Computed values

- HgCdSTe in P3m1, +1% biaxial strain parallel to (11-20): rSCAN calculated bandgap energy 0.0 eV
- Sc5AgS8 in F-43m: revPBE0 calculated bandgap energy 3.2 eV
- C6H4ClNO in P21: DFT-r2SCAN calculated bandgap energy 0.9 eV
- CuPdV<sub>2</sub>S<sub>4</sub> in P312: DFT-r2SCAN calculated bandgap energy 0.0 eV
- C6H12N2PdS4 in P-1, at 4.5 GPa: HSE06+D3 calculated bandgap energy 3.2 eV
- CdSnBi2 in Fm-3m: N12-SX calculated bandgap energy 0.0 eV
- LiAuMn in I4mm, ++− spin pattern: BLYP calculated bandgap energy 0.0 eV
- TlGaCl6 in C2: HSE06+D3 calculated bandgap energy 3.7 eV
- Li<sub>2</sub>Ca<sub>2</sub>STeF<sub>2</sub> in P4mm: DFT-HSE06 calculated bandgap energy 2.7 eV
- Mn<sub>8</sub>CaBaAs<sub>4</sub> in P2/m: DFT-HSE06 calculated bandgap energy 0.0 eV
- W<sub>2</sub>Ta<sub>3</sub>Si<sub>3</sub> in Imm2: DFT-PBEsol calculated bandgap energy 0.0 eV
- In3Ga4P6As in Cm: DFT (LDA) calculated bandgap energy 0.7 eV
- Bi<sub>2</sub>LiK<sub>2</sub>Rb<sub>3</sub> in R-3m: DFT-HSE06 calculated bandgap energy 0.6 eV
- W3Ga in Pm-3n: DFT-r2SCAN calculated bandgap energy 0.0 eV
- Ni<sub>5</sub>ZrHf<sub>4</sub> in P4/mmm: DFT-PBEsol calculated bandgap energy 0.0 eV
- ReLi<sub>2</sub>Se<sub>3</sub> in R-3c: N12 calculated bandgap energy 0.0 eV
- Au<sub>3</sub>Ge in Pm-3m: DFT-HSE06 calculated bandgap energy 0.0 eV
- HgBiAsSe in R3m, on the lattice of HgInAsSe: DFT-HSE06 calculated bandgap energy 0.0 eV
- AuCuAgI<sub>2</sub>Br<sub>2</sub> in Ama2: r2SCAN-L calculated bandgap energy 0.0 eV
- Cd<sub>2</sub>ZnC<sub>10</sub>N<sub>4</sub>O<sub>8</sub>H<sub>14</sub>Cl<sub>4</sub> in P-1: DFT-HSE06 calculated bandgap energy 4.1 eV
- In3AlP2As2 in P3m1: PBEsol+D3(BJ) calculated bandgap energy 0.5 eV
- Ga<sub>3</sub>Ti<sub>5</sub> in Cmmm: DFT-r2SCAN calculated bandgap energy 0.0 eV
- fct PtCo: HSE03 calculated bandgap energy 0.0 eV; vs measured: PtCo (phase not stated): band gap 0 eV (metallic, no gap)
- PtO2 in Pa-3: M06-SX calculated bandgap energy 2.0 eV; vs measured: PtO2 (P-3m1): band gap 1.8 eV (nanostructure, quoted from Jin et al.)
- HfTiAu2 in C2/m: HISS calculated bandgap energy 0.0 eV
- Al<sub>2</sub>Ni in Fm-3m: DFT-PBEsol calculated bandgap energy 0.0 eV
- PdGe in F-43m: DFT-PBEsol calculated bandgap energy 0.0 eV
- Mn<sub>2</sub>Y<sub>2</sub>CSi<sub>2</sub> in C2/m, ferromagnetic: DFT-r2SCAN calculated bandgap energy 0.0 eV
- chalcopyrite GaAgSe<sub>2</sub>, sheared by +1.5% between the [110] and [001] axes: Hartree-Fock calculated bandgap energy 7.8 eV; vs measured: unstrained GaAgSe2 (I-42d): band gap 1.77 eV (optical transmission edge)
- CdLi<sub>2</sub>STe in P3m1, +4.5% biaxial (0001) strain at constant perpendicular cell length: r2SCAN+SOC calculated bandgap energy 1.8 eV
- InHg<sub>2</sub>Y<sub>2</sub> in P4/mbm: DFT-HSE06 calculated bandgap energy 0.0 eV
- C<sub>8</sub>H<sub>26</sub>Al<sub>2</sub>N<sub>4</sub> in P-1: GW (G0W0@PBE) calculated bandgap energy 6.0 eV